DFT results

V$_{4}$Pd$_{4}$Ag$_{3}$Au [C2]
functional: PET-OMat-S (machine-learned potential)
Voigt–Reuss–Hill shear modulus: 60.74 GPa
isotropic Young's modulus in the Voigt–Reuss–Hill (VRH) scheme: 159.0 GPa
maximum zone-centre phonon frequency ω$_{max}$ of the modelled cell: 226.5 cm⁻¹
ΔH$_{mix}$ relative to VPdAu (C2/c) and VPdAg (C2/c): -2.011 meV/atom
Poisson's ratio (Voigt–Reuss–Hill average): 0.309
aggregate compressional wave velocity V$_{P}$: 4.578 km/s

Sc5NO5 [C2/m]
functional: SevenNet-0 (machine-learned potential)
Voigt–Reuss–Hill shear modulus: 71.61 GPa
isotropic Young's modulus in the Voigt–Reuss–Hill (VRH) scheme: 184.4 GPa
Poisson's ratio (Voigt–Reuss–Hill average): 0.287
aggregate compressional wave velocity V$_{P}$: 7.701 km/s
polycrystalline shear wave velocity: 4.207 km/s
Θ$_{D}$ (elastic): 611.9 K

Pd$_{8}$AgGa$_{2}$ [C2/m]
functional: PET-OMAD-S (machine-learned potential)
Voigt–Reuss–Hill shear modulus: 45.06 GPa
isotropic Young's modulus in the Voigt–Reuss–Hill (VRH) scheme: 124.0 GPa
Poisson's ratio (Voigt–Reuss–Hill average): 0.376
aggregate compressional wave velocity V$_{P}$: 4.466 km/s
polycrystalline shear wave velocity: 1.993 km/s
Θ$_{D}$ (elastic): 273.8 K

Ca3MgMo4O16 [C2]
functional: MACE-MPA-0 (machine-learned potential)
Voigt–Reuss–Hill shear modulus: 23.71 GPa
isotropic Young's modulus in the Voigt–Reuss–Hill (VRH) scheme: 65.24 GPa
maximum zone-centre phonon frequency ω$_{max}$ of the modelled cell: 824.8 cm⁻¹
ΔH$_{mix}$ relative to MgMoO$_{4}$ (P2/c) and CaMoO$_{4}$ (P2/c): 15.57 meV/atom
Poisson's ratio (Voigt–Reuss–Hill average): 0.376
aggregate compressional wave velocity V$_{P}$: 5.322 km/s

NiAs-type MgTe
functional: r²SCAN
Voigt–Reuss–Hill shear modulus: 24.13 GPa
isotropic Young's modulus in the Voigt–Reuss–Hill (VRH) scheme: 62.38 GPa
stiffness matrix element C11: 85.48 GPa
stiffness matrix element C12: 37.65 GPa
stiffness matrix element C13: 26.24 GPa
stiffness matrix element C33: 100.7 GPa

rock-salt CaO [Fm-3m]
functional: SevenNet-0 (machine-learned potential)
Voigt–Reuss–Hill shear modulus: 68.69 GPa
isotropic Young's modulus in the Voigt–Reuss–Hill (VRH) scheme: 168.9 GPa
stiffness matrix element C11: 194.6 GPa
stiffness matrix element C12: 58.64 GPa
stiffness matrix element C44: 69.18 GPa
Poisson's ratio (Voigt–Reuss–Hill average): 0.229
experimental value: shear modulus 81 GPa, Young's modulus 200 GPa (ceramic), C11 226 GPa, C12 60 GPa (lime, single crystal, 298 K), C44 81 GPa (NaCl type, single crystal, 298 K, adiabatic), Poisson's ratio 0.21 (polycrystal, 298 K)

CdHgMg$_{2}$SSe$_{3}$ [Cm]
functional: PET-OMAD-S (machine-learned potential)
Voigt–Reuss–Hill shear modulus: 13.32 GPa
isotropic Young's modulus in the Voigt–Reuss–Hill (VRH) scheme: 36.72 GPa
maximum zone-centre phonon frequency ω$_{max}$ of the modelled cell: 339.4 cm⁻¹
ΔH$_{mix}$ relative to Cd$_{2}$Mg$_{2}$SSe$_{3}$ (P3m1) and Hg$_{2}$Mg$_{2}$SSe$_{3}$ (P3m1): 1.606 meV/atom
Poisson's ratio (Voigt–Reuss–Hill average): 0.378
aggregate compressional wave velocity V$_{P}$: 3.701 km/s

Co$_{4}$Pd$_{8}$Ni$_{3}$Pt [R3m]
functional: EAM (force field)
Voigt–Reuss–Hill shear modulus: 58.35 GPa
isotropic Young's modulus in the Voigt–Reuss–Hill (VRH) scheme: 158.0 GPa
stiffness matrix element C11: 278.8 GPa
stiffness matrix element C12: 142.0 GPa
stiffness matrix element C13: 123.8 GPa
stiffness matrix element C33: 288.1 GPa

CuGaSe$_{2}$ [I-42m]
functional: PET-MAD-S 1.6 (machine-learned potential)
Voigt–Reuss–Hill shear modulus: 9.27 GPa
isotropic Young's modulus in the Voigt–Reuss–Hill (VRH) scheme: 25.30 GPa
stiffness matrix element C11: 58.02 GPa
stiffness matrix element C12: 41.04 GPa
stiffness matrix element C13: 14.63 GPa
stiffness matrix element C33: 39.07 GPa

BaSrV$_{4}$Mo$_{2}$O$_{16}$ [C2/m]
functional: SevenNet-0 (machine-learned potential)
Voigt–Reuss–Hill shear modulus: 7.25 GPa
isotropic Young's modulus in the Voigt–Reuss–Hill (VRH) scheme: 20.77 GPa
maximum zone-centre phonon frequency ω$_{max}$ of the modelled cell: 915.1 cm⁻¹
Poisson's ratio (Voigt–Reuss–Hill average): 0.432
aggregate compressional wave velocity V$_{P}$: 4.056 km/s
polycrystalline shear wave velocity: 1.406 km/s

CaNb2Pt2 [Fmmm]
functional: PET-OMAD-S (machine-learned potential)
remark: doubtful: it relaxed to a cell whose proportions differ from the given one's by over 8%
Voigt–Reuss–Hill shear modulus: 23.58 GPa
isotropic Young's modulus in the Voigt–Reuss–Hill (VRH) scheme: 66.89 GPa
Poisson's ratio (Voigt–Reuss–Hill average): 0.418
aggregate compressional wave velocity V$_{P}$: 4.021 km/s
polycrystalline shear wave velocity: 1.507 km/s
Θ$_{D}$ (elastic): 188.5 K

Cd4ZnSeTe4 [I-4m2]
functional: PET-MAD-S 1.6+D3(BJ) (machine-learned potential)
Voigt–Reuss–Hill shear modulus: 15.09 GPa
isotropic Young's modulus in the Voigt–Reuss–Hill (VRH) scheme: 40.56 GPa
stiffness matrix element C11: 67.39 GPa
stiffness matrix element C12: 24.26 GPa
stiffness matrix element C13: 37.46 GPa
stiffness matrix element C33: 56.58 GPa

Hf$_{2}$Ta$_{2}$C$_{3}$ [C2/m]
functional: PET-OMAD-S (machine-learned potential)
Voigt–Reuss–Hill shear modulus: 153.7 GPa
isotropic Young's modulus in the Voigt–Reuss–Hill (VRH) scheme: 374.3 GPa
Poisson's ratio (Voigt–Reuss–Hill average): 0.218
aggregate compressional wave velocity V$_{P}$: 5.575 km/s
polycrystalline shear wave velocity: 3.349 km/s
Θ$_{D}$ (elastic): 468.2 K

CaSn$_{3}$Se$_{4}$ [Pm-3m]
functional: PET-MAD-S 1.6 (machine-learned potential)
Voigt–Reuss–Hill shear modulus: 26.96 GPa
isotropic Young's modulus in the Voigt–Reuss–Hill (VRH) scheme: 68.86 GPa
ΔH$_{mix}$ relative to SnSe (Fm-3m) and CaSe (Fm-3m): 11.22 meV/atom
Poisson's ratio (Voigt–Reuss–Hill average): 0.277
aggregate compressional wave velocity V$_{P}$: 4.009 km/s
polycrystalline shear wave velocity: 2.226 km/s

IrPTe [Pmn21]
functional: SevenNet-l3i5 (machine-learned potential)
Voigt–Reuss–Hill shear modulus: 43.45 GPa
isotropic Young's modulus in the Voigt–Reuss–Hill (VRH) scheme: 117.1 GPa
Poisson's ratio (Voigt–Reuss–Hill average): 0.348
aggregate compressional wave velocity V$_{P}$: 4.327 km/s
polycrystalline shear wave velocity: 2.090 km/s
Θ$_{D}$ (elastic): 259.8 K

Mg$_{3}$Ir$_{2}$RhGa$_{3}$ [P-62m]
functional: PBEsol
Voigt–Reuss–Hill shear modulus: 57.79 GPa
isotropic Young's modulus in the Voigt–Reuss–Hill (VRH) scheme: 151.7 GPa
stiffness matrix element C11: 237.7 GPa
stiffness matrix element C12: 117.3 GPa
stiffness matrix element C13: 88.21 GPa
stiffness matrix element C33: 175.5 GPa